Computed values

With DFT-PBEsol, we obtain for the (100) surface of triclinic CuWO4 in P-1 (13.9 Å film) (remark: not the ground state; doubtful) a work function of 5.37 eV.

With DFT-PBEsol, we obtain for a neutral Si vacancy (4-fold site) in SrRuSi3 in I4mm (25-atom cell) an electronic density of states near the Fermi level (within about 0.4 eV) of 0.520 states/eV per atom.

With DFT-PBEsol, we obtain for Fe2 Mn5 Ni3 in P4/mmm, No. 123 an average volume per atom of 11.3 Å^3/atom.

Calculations on tetragonal silver tantalate with mTASK yield a calculated band gap Eg of 2.55 eV.

With DFT-r2SCAN, we obtain for a neutral vacant lanthanum site in Cu4 La1 Rh2 in I4/mmm, No. 139 (supercell size: 28 atoms) an average outward movement of the atoms coordinating the defect site of -0.096 Å and a maximum atomic displacement in the host lattice of 0.401 Å.

With DFT (LDA), we obtain for the (010) surface of HfCoSi in Pnma (7.6 Å film) (remark: doubtful: it includes the strain energy of another functional's geometry) a specific surface energy of 2.91 J/m².

Calculations on ZrW2MoN2 in P4mm with DFT-HSE06 yield a formation energy per atom of -0.10 eV per atom.

Calculations on SrMg2Rh2 in P4/mbm with DFT-PBEsol (remark: without LO-TO splitting) yield a highest Γ-point phonon frequency of 303 cm^-1.

With DFT-r2SCAN, we obtain for a (110) slab of Ba2 In1 Zn1 in Fm3̄m, No. 225 (thickness t = 8.7 Å) a work function of 2.75 eV.

With DFT-HSE06, we obtain for a (112̄0) slab of Ga1 Te1 Y2 in R3̄m, No. 166 (thickness t = 10.1 Å) a work function of 3.11 eV.

Calculations on a neutral silver-on-copper antisite in Ag1 Cu4 Sn1 in F4̄3m, No. 216 (supercell size: 24 atoms) with DFT-PBEsol yield an electronic density of states near the Fermi level (within about 0.4 eV) of 0.362 states/eV per atom.

With DFT-r2SCAN, we obtain for Al1 As1 In3 P2 Sb1 in Ima2, No. 46 an average nearest-neighbor distance around Sb (CN = 4) of 2.718 Å.

Calculations on In substituting for Cd (site 3 of 4) in Cd4Zn4Se7Te in P3m1 (1 in 12) with DFT-r2SCAN yield an energy of substitution of 1.03 eV.

With r2SCAN+SOC, we obtain for a gallium dopant on an indium site in In2 Pt1 in Fm3̄m, No. 225 (1 in every 16 substituted) an energy of substitution of 0.19 eV.

Calculations on a neutral Au-on-Br antisite in Ba2AuO2Br in R-3m (24-atom cell) with DFT-HSE06 yield a calculated widest band gap in the vicinity of the Fermi level of 3.517 eV and a calculated energy of the lowest unoccupied state relative to the highest occupied state of 3.517 eV.

Calculations on a neutral selenium-on-bismuth antisite (site 1 of 2) in parkerite-type Ni₃Bi₂Se₂ (supercell size: 28 atoms) with r2SCAN+rVV10 yield an electronic density of states near the Fermi level (within about 0.4 eV) of 0.379 states/eV per atom.

With DFT-HSE06, we obtain for Bi substituting for Se (site 2 of 4) in a sheet of WMo2Se4Te2 (1 in 12) (remark: doubtful) an electron affinity χ of 5.13 eV.

With DFT-HSE06, we obtain for a (100) slab of Ag1 P1 S1 in Pnma, No. 62 (thickness t = 17.7 Å) a calculated band gap Eg of 0.77 eV.

With N12, we obtain for a neutral Ti vacancy (site 1 of 3) in Ti3Ta2NbRu6 in P4mm (24-atom cell, from the pure elements) a ΔEf of 2.26 eV.

With DFT-PBEsol, we obtain for RbLiTe in P4/nmm an electron band mass of 0.23 m₀.

With PET-OMat-S (machine-learned potential), we obtain for Ni2 P2 Ta1 in P3̄m1, No. 164 a bulk modulus K of 184 GPa.

Calculations on Ti2Cu3 in I4/mmm with PBEsol+DMFT yield a largest long-lived d-shell local moment in the paramagnetic state of 0.390 μB, a highest instantaneous on-site magnetic moment of the d electrons of 1.703 μB and a quasiparticle mass enhancement of 1.370.

With r2SCAN+D3(BJ), we obtain for Bi2OS2 in P4/nmm an a-axis length of 3.947 Å, a unit-cell edge length c of 13.90 Å, a ρ of 7.636 g/cc, an average nearest-neighbor distance of 2.499 Å and an average nearest-neighbor distance around Bi (CN = 4) of 2.538 Å. Experiment gives it a = 3.961, c = 13.802 Å (tetragonal layered, CeOBiS2 type, 300 K, synchrotron powder XRD).

Calculations on the (100) surface of TaPt in Pmma (11.5 Å film) with DFT-r2SCAN yield a work function of 4.91 eV.

Calculations on In3 Ir2 Mg3 Pt1 in P6̄2m, No. 189 with r2SCAN+SOC yield an electronic density of states near the Fermi level (within about 0.2 eV) of 0.425 states/eV per atom.

With PET-OMat-S (machine-learned potential), we obtain for a neutral vacant platinum site in Cr1 Mo2 N1 Pt1 in P4/mmm, No. 123 (30-atom simulation cell, with respect to the elemental phases) a ΔEf of 3.09 eV.

With TM, we obtain for a neutral vacant antimony site in B1 Ga1 P1 Sb1 in P3m1, No. 156 (36-atom simulation cell, with respect to the elemental phases) (remark: doubtful: it includes the strain energy of another functional's geometry) a ΔEf of 4.04 eV.

Calculations on Ni substituting for Ge in WGe2 in I4/mmm (5.56% Ni) with DFT-r2SCAN yield an a-axis length of 3.304 Å, a unit-cell edge length c of 8.208 Å, a ⟨d⟩ from the doped site to its 10 NNs of 2.661 Å and a lattice volume change on a per-atom basis of -0.789 %.

With DFT-r2SCAN, we obtain for a silicon dopant on a platinum site (site 3 of 3) in tetragonal Pt₃Al in P4/mbm, No. 127 (1 in every 24 substituted) (remark: doubtful: the cells may differ in a second way, such as a distortion that only some of them made, so their differences needn't come from the stated change) a ⟨d⟩ from the doped site to its 12 NNs of 2.735 Å.

Calculations on a (010) slab of Ag1 Cu3 Ru2 in Amm2, No. 38 (thickness t = 3.8 Å) with DFT-HSE06 yield a work function of 4.22 eV.

Calculations on Al4 Fe5 W1 in P4/mmm, No. 123 with EAM (force field) yield an average volume per atom of 13.6 Å^3/atom.

With DFT-PBEsol, we obtain for a neutral oxygen interstitial in Mo1 Ta5 in P4/mmm, No. 123 (supercell size: 24 atoms) an electronic density of states near the Fermi level (within about 0.4 eV) of 0.956 states/eV per atom.